First-principles data

r2SCAN predicts that the Na-Hg-Zn-In compound Na4HgZnIn2 (P-4m2, #115) (spin polarization neglected) has a cell volume per atom of 23 Å³ per atom. r2SCAN gives ferric fluoride (Im-3, #204) a maximum atomic magnetic moment μ_max of 3.98 μB, a volume magnetization μ_0M of 0.00 T and an E(lowest non-FM order) − E(FM) of -202 meV per magnetic atom. Experiment gives FeF3 (R-3c) a saturation magnetisation of 0.004 T (300 K, weak net moment of antiferromagnet). Experiment gives FeF3 (pyrochlore, Fd-3m) an ordered moment of 3.32 μB (for Fe, neutron diffraction). r2SCAN+U gives ζ-vanadia a magnetization M of 0.0 μB/atom. r2SCAN gives dizirconium silicide (I4/mcm, #140) a computed VBM–CBM gap of 0.0 eV. When it is measured, the band gap is 0 eV (tetragonal, metallic, no gap). r2SCAN gives the Th-Mn-Ni compound ThMnNi4 (Cmmm, #65) a heat of formation of -0.4 eV atom⁻¹. r2SCAN+rVV10 gives K2AgAs (potassium silver arsenide) (Cmcm, #63) a density of 3.74 g cm⁻³, an energy above the lowest-energy combination of other phases of -40 meV atom⁻¹ and a cohesive energy of the solid of 2.51 eV atom⁻¹. r2SCAN predicts that the Pd-Ti-In compound Pd2TiIn (Fm-3m, #225) has a heat of formation of -0.6 eV atom⁻¹. r2SCAN predicts that AlCrVO7 (P21) has a density of 2.80 g cm⁻³, an energy above the lowest-energy combination of other phases of 25 meV atom⁻¹ and a cohesive energy of the solid of 5.52 eV atom⁻¹. r2SCAN gives calcium ruthenium trioxide (Pnma, #62) a cell volume per atom of 11 Å³ per atom. Experiment gives CaRuO3 (Pnma) a volume of 11.29 Å³/atom (diffraction). r2SCAN gives LaAu3O6 (P-3m1) a heat of formation of -1.1 eV atom⁻¹. r2SCAN predicts that LuBi(BO3)2 (P-1) has a magnetization M of 0.0 μB/atom. PBE predicts that L21 YCu2In has a cell volume per atom of 18 Å³ per atom. Experimentally, it has a volume of 17.98 Å³/atom (diffraction). r2SCAN predicts that the Au-In compound Au2In (Pnma, #62) (spin polarization neglected) has a density of 14.46 g cm⁻³, a cohesive energy of the solid of 3.26 eV atom⁻¹ and a DOS at E_F of 0.27 per eV per atom. r2SCANh gives BaHgO2 (barium mercury oxide) (Pnnm, #58) a heat of formation of -1.7 eV atom⁻¹. r2SCAN+rVV10 gives LiCu3Se3 (R-3m) a density of 5.75 g cm⁻³, an energy above the lowest-energy combination of other phases of 14 meV atom⁻¹, a cohesive energy of the solid of 3.59 eV atom⁻¹ and a DOS at E_F of 0.42 per eV per atom. r2SCAN+U+rVV10 predicts that AgMnFeCl6 (R3) has a cell volume per atom of 22 Å³ per atom. r2SCAN+U gives Ba2FeMoO6 (I4/mmm) a density of 6.42 g cm⁻³. r2SCAN+rVV10 predicts that K4BiBr (I41/amd) has a heat of formation of -0.9 eV atom⁻¹. HSE06 gives RbLaO2 (rubidium lanthanum oxide) (R-3m, #166) a magnetization M of 0.0 μB/atom. r2SCAN gives NaLiS (sodium lithium sulfide) (P4/nmm, #129) a cell volume per atom of 17 Å³ per atom. r2SCAN+U gives La2CrO2I4 (P21/m, #11) a magnetization M of 0.0 μB/atom. r2SCAN gives Zr4Mn5Co7Ir4 (I-4) a maximum atomic magnetic moment μ_max of 3.81 μB, a volume magnetization μ_0M of 1.21 T, an abs(P(E_F)) of 56 % and an E(lowest non-FM order) − E(FM) of 40 meV per magnetic atom. r2SCAN gives RbAg2SbS4 (I-42m, #121) a density of 4.38 g cm⁻³, an energy above the lowest-energy combination of other phases of 10 meV atom⁻¹ and a cohesive energy of the solid of 3.10 eV atom⁻¹. LDA gives the Ta-Zn compound TaZn3 (Pm-3m, #221) (compare: unasked) a volume in the local-density approximation of 14.00 Å³ per atom and an E_f (LDA) of -0.109 eV atom⁻¹.